Experiment gives ClLi (Fm-3m) a volume of 17.00 Å³/atom (diffraction). rock-salt ClLi was studied in DFT (r2SCAN), where its mean atomic volume equals 16.8 Å^3/atom.

Within r2SCAN+rVV10, Cl2H6N2Ni (Cm) is found to have a theoretical density of 2.34 g/cm3, an E_hull (compound itself excluded from the hull) of 41 meV per atom and an atomisation energy per atom of 3.47 eV/atom.

Al6B8Ca3O24 (R3) was studied in DFT (r2SCAN), where its calculated direct band gap equals 5.57 eV.

the cobalt scandium telluride CoScTe (F-43m) was studied in hybrid DFT (HSE06), where its calculated E_gap equals 1.30 eV.

Within DFT-PBE, NdSiTe3 (R-3) is found to have a mean atomic volume of 38.5 Å^3/atom.

the strontium beryllium oxide SrBeO2 (Cmce) was studied in hybrid DFT (HSE06), where its calculated direct band gap equals 6.14 eV.

the calcium holmium telluride CaHo2Te4 (R-3m) was studied in DFT-PBE, where its formation energy per atom equals -1.43 eV/atom.

Within DFT-PBE, cubic LaO3Ti (Pm-3m) (no spin) is found to have a formation energy per atom of -3.17 eV/atom.